When YIn₂Ga₂Sb₅ (Immm, no. 71) is calculated with MACE-MPA-0 (machine-learned potential), the cell volume per atom is 27.4 Å³ per atom.

When CaLaSe₂ (P4/mmm, no. 123) is calculated with DFT-HSE06, the elastic stiffness coefficient c13 is 19.62 GPa, the elastic stiffness coefficient c33 is 146.5 GPa, the elastic stiffness coefficient c44 is 24.41 GPa, the Poisson's ratio (Voigt–Reuss–Hill average) is 0.259, the polycrystalline longitudinal sound velocity is 4.669 km s⁻¹ and the transverse elastic wave velocity in the polycrystal is 2.664 km s⁻¹.

When MgPbHg₂Te₄ (I-42m, no. 121) is calculated with DFT-PBEsol, the ΔHf is -0.27 eV/atom.

We ran DFT-PBEsol on SnGe (P2₁, no. 4) and found that its cell volume per atom is 25.0 Å³ per atom.

We ran HSE06+D3(BJ) on C₅H₇N₃O₃ (P2₁/c, no. 14) (under 4 GPa) and found that its theoretical bandgap energy is 2.81 eV.

When BaSrAgSb (F-43m) is calculated with DFT-PBEsol (remark: doubtful), the average high-frequency dielectric constant is 42.08 and the orientationally averaged refractive index in the long-wavelength limit is 6.487.

When Pb₆Ge₄Se₄TeS₅ (Pm, no. 6) is calculated with PET-MAD-S 1.6 (machine-learned potential) (remark: without LO-TO splitting), the highest phonon wavenumber at q = 0 (without LO–TO splitting) is 258 1/cm.

We ran DD-PBE0 on C₆H₁₂O₆Re₂S₂ (P-1, no. 2) (under 4 GPa) and found that its theoretical bandgap energy is 3.92 eV.

When SbSeI (P6₃mc, no. 186) is calculated with QSGW, the theoretical bandgap energy is 2.06 eV. Experiment gives SbSeI (Pnma) a band gap of 1.71 eV.

We ran GW (G₀W₀@PBEsol) on AsCl₃ (R-3, no. 148) (under 6 GPa) and found that its theoretical Eg (direct) is 4.840 eV.

We ran DFT-r2SCAN on Ti₄GeN₂ (Cmcm, no. 63) (+3% uniaxial strain parallel to [100]) and found that its density of states N(E) averaged over approximately EF ± 0.4 eV is 0.456 states/eV per atom, its E_strained − E_unstrained is 7.743 meV atom⁻¹ and its σ_uniaxial (tensile > 0) is 6.661 GPa.

When K₂LiScBr₆ (P4/mcc, no. 124) is calculated with DFT (LDA) (remark: doubtful), the electron band mass is 2.04 m0.

When C4H12I4N2 (P-1) (at 6 GPa) is calculated with DFT-HSE06, the frequency of the lowest Γ-point optical mode (negative values denote imaginary frequencies) is 53.13 1/cm.

When V₃RuNi₃Si₅ (R3m, no. 160) is calculated with DFT-PBEsol, the density of states N(E) averaged over approximately EF ± 0.4 eV is 0.656 states/eV per atom, the degree of spin polarisation around EF is -0.24 % and the largest on-site spin moment is 0.191 μB.

When kawazulite (Bi₂Te₂Se) (+1.5% uniaxial strain parallel to [1-100]) is calculated with MACE-MPA-0+D3(BJ) (machine-learned potential), the cell volume per atom is 32.2 Å³ per atom.

When Cs₂NaZnF₆ (Fm-3m, no. 225) (under biaxial strain of +1% in the (111) plane, other dimensions fixed) is calculated with DFT-r2SCAN (remark: doubtful: the average over energy may be far from the value at the Fermi level itself, and can even change the other way), the density of states N(E) averaged over approximately EF ± 0.2 eV is 0.916 states/eV per atom.

We ran DFT-r2SCAN on Fe₃Pd₃Mn₂ (Pmmm, no. 47) (remark: not the ground state) and found that its cell parameter a is 3.515 Å, its b is 3.937 Å, its unit-cell parameter c is 8.147 Å, its volumetric mass density is 8.788 g cm⁻³, its avg. NN distance rNN is 2.639 Å and its minimum first-shell distance around Fe is 2.639 Å.

When Sc2Hf6AsP3 (Amm2) is calculated with DFT-PBEsol, the cell volume per atom is 17.9 Å³ per atom.

We ran HISS on V₃Te₄ (R-3, no. 148) (remark: doubtful) and found that its theoretical bandgap energy is 0.55 eV.

We ran r²SCAN+SOC on Ru₃In₂B₂ (Cmmm, no. 65) and found that its cell volume per atom is 13.1 Å³ per atom.

When Ag₂CdSiSe₂Te₂ (Pc, no. 7) is calculated with PET-OMat-S (machine-learned potential), the Hill shear modulus is 14.69 GPa, the aggregate Young's modulus Y (VRH) is 39.42 GPa, the highest Γ-point phonon frequency of the simulation cell is 375.9 1/cm, the energy per atom referenced to the Fmm2 atomic arrangement is -5.334 meV atom⁻¹, the Poisson's ratio (Voigt–Reuss–Hill average) is 0.342 and the polycrystalline longitudinal sound velocity is 3.349 km s⁻¹.

We ran DFT-r2SCAN on In₅P₂As₃ (I-4m2, no. 119) (under biaxial strain of +1.6% in the (110) plane, other dimensions fixed) and found that its E_strained − E_unstrained is 5.684 meV atom⁻¹ and its average in-plane stress (σxx + σyy)/2 (tensile > 0) is 2.038 GPa.

We ran PBEsol+DMFT on Ni₇Si (Fm-3m, no. 225) (uniaxial strain ∥ [111]: +2.4%, transverse dimensions constant) and found that its maximum PM-phase persistent d-shell moment is 0.275 μB, its largest instantaneous d-shell magnetic moment is 1.044 μB and its effective mass enhancement is 1.905.

When Cs₂LaRuO₆ (Fm-3m, no. 225) is calculated with DFT-r2SCAN, the density of states N(E) averaged over approximately EF ± 0.2 eV is 0.603 states/eV per atom.